First-principles data

Hf2Te3SeCl4 [Cm] by r2SCAN-L (remark: doubtful: it includes the strain energy of another functional's geometry) -> ΔHf -1.29 eV atom⁻¹
Mn3Pt [Pm-3n] by SevenNet-l3i5 (machine-learned potential) -> volume 13.9 Å³/atom [measured: Mn3Pt (Pm-3m): volume = 14.08 Å³/atom (diffraction)]
NaAgGaAlO4 [C2] by SevenNet-l3i5 (machine-learned potential) -> volume 13.4 Å³/atom
Fr3RbBrCl3 [Amm2] by HSE06 -> volume 45.4 Å³/atom
ordered InP0.25Sb0.75 [I-42m] by HSE06 -> ΔHf -0.23 eV atom⁻¹
Ag2InSbSe4 [Ama2] by r2SCAN -> directional harmonic mean hole mass ⟨1/mh*⟩⁻¹ 0.540 m_e, E − E(I-4 ordering) -13.56 meV per atom
Mn2MoN [R3m], (11-20)-plane biaxial strain: +2% by r2SCAN (remark: doubtful) -> strain energy Es 9.352 meV per atom, average in-plane normal stress (+ tensile, − compressive) 6.467 GPa
Ti2WAl2 [C2/m] by PBEsol -> bulk elastic modulus 144 GPa